Crystal, Symmetry, Case, Theory, Remark, Result, lab value
Mn2PBr, "R3m, rhombohedral", -, DFT-PBEsol, -, average v_F 2.167 10⁵ m/s; largest atomic spin magnetic moment 3.410 μB, -
Ga4P2AsSb, "I-4, tetragonal", (110) plane strained biaxially by +0.8%, DFT-PBEsol, -, average electron effective mass 0.06 m₀, -
Ba2LaSbO6, "R-3, rhombohedral", (0001) plane strained biaxially by -1%, DFT-r2SCAN, without LO-TO splitting, highest-frequency Γ mode without LO–TO splitting 734 cm^-1, -
Cs4RbF5, "C2/m, monoclinic", -, SevenNet-l3i5 (machine-learned potential), -, ΔH_f -2.68 eV/atom, -
yttrium niobate, "I4_1/a, tetragonal", with the lattice vectors of YVO4, DFT-PBEsol, -, calculated bandgap 3.88 eV, "unstrained YNbO4 (C2/c): band gap = 4.1 eV (powder, absorption edge and luminescence excitation)"
Hg2GeSe4, "Aem2, orthorhombic", -, DFT (LDA), -, cell volume per atom 25.2 Å^3/atom, Hg2GeSe4 (I-4): volume = 25.93 Å³/atom (diffraction)
Mg2SeSO8, Amm2, -, mBJ, -, calculated bandgap 6.03 eV, -
InPS4, "I-4, tetragonal", -, RPBE, -, calculated bandgap 2.46 eV, band gap = 3.44 eV